formula & space group & system & method & result & lab value \\
\hline
BaSiCl4F2 & I4/mmm & - & PET-MAD-S 1.6+D3(BJ) (machine-learned potential) & highest phonon frequency at q = 0 for the cell used in the calculation 792.5 cm-1 & - \\
InGa2AlSb4 & Amm2, orthorhombic & - & DFT (LDA) & highest phonon frequency at q = 0 for the cell used in the calculation 317.8 cm-1; formation energy referenced to the Amm2 phases of In3AlSb4 and Ga3AlSb4 11.74 meV/atom & - \\
Ca3In2As4 & C2/m & - & DFT-HSE06 & highest phonon frequency at q = 0 for the cell used in the calculation 231.9 cm-1 & - \\
La6SnPbO4 & Cmmm, orthorhombic & - & SevenNet-0 (machine-learned potential) & highest phonon frequency at q = 0 for the cell used in the calculation 334.5 cm-1 & - \\
Ir2SeSF2 & Pm, monoclinic & - & HSE06+D3 & highest phonon frequency at q = 0 for the cell used in the calculation 449.9 cm-1; formation energy referenced to the R3m phases of IrSF and IrSeF -0.025 meV/atom & - \\
TlInS & P3m1 & - & DFT-r2SCAN & highest phonon frequency at q = 0 for the cell used in the calculation 208.3 cm-1; formation energy referenced to the P-3m1 phases of In2S and Tl2S -11.81 meV/atom & - \\
cubic perovskite BaZrO3 & - & - & DFT-PBEsol & highest phonon frequency at q = 0 for the cell used in the calculation 798.9 cm-1 & - \\
Sn5SiN8 & Pm, monoclinic & - & DFT-r2SCAN & highest phonon frequency at q = 0 for the cell used in the calculation 909.0 cm-1 & - \\
ScBi3Se4Te2 & Cm, monoclinic & - & PET-OMAD-S+D3(BJ) (machine-learned potential) & highest phonon frequency at q = 0 for the cell used in the calculation 229.8 cm-1 & - \\
LuScS2BrCl & Pmm2, orthorhombic & - & PET-OMAD-S+D3(BJ) (machine-learned potential) & highest phonon frequency at q = 0 for the cell used in the calculation 332.6 cm-1; formation energy referenced to the Pmm2 phases of LuScS2Br2 and LuScS2Cl2 1.196 meV/atom & - \\
Sr3Ag2Zn & P2/m, monoclinic & - & PET-OMAD-S (machine-learned potential) & highest phonon frequency at q = 0 for the cell used in the calculation 128.9 cm-1 & - \\
Li2Ge2AsP & Pm, monoclinic & - & DFT-r2SCAN & highest phonon frequency at q = 0 for the cell used in the calculation 354.0 cm-1 & - \\
beta-NaS & - & - & DFT-PBEsol & highest phonon frequency at q = 0 for the cell used in the calculation 441.3 cm-1 & - \\
SiSe2 & P21/c, monoclinic & - & MACE-MPA-0+D3(BJ) (machine-learned potential) & highest phonon frequency at q = 0 for the cell used in the calculation 417.2 cm-1 & - \\
MnTe & Cmc21, orthorhombic & +2.4% uniaxial strain along [100] & DFT-r2SCAN & highest phonon frequency at q = 0 for the cell used in the calculation 198.0 cm-1; maximum site-projected spin moment 4.357 μ_B; E(ε) − E(0) 2.029 meV/atom; uniaxial stress σ (positive in tension) 0.836 GPa & unstrained MnTe (hexagonal NiAs type, P63/mmc): ordered moment 4.8 μB (for Mn, neutron diffraction) \\
Mg2Ag2PdSn & Cm, monoclinic & - & PET-MAD-S 1.6 (machine-learned potential) & highest phonon frequency at q = 0 for the cell used in the calculation 260.3 cm-1; formation energy referenced to the P-3m1 phases of Mg2Pd3Sn and Mg2Ag3Sn -4.049 meV/atom & - \\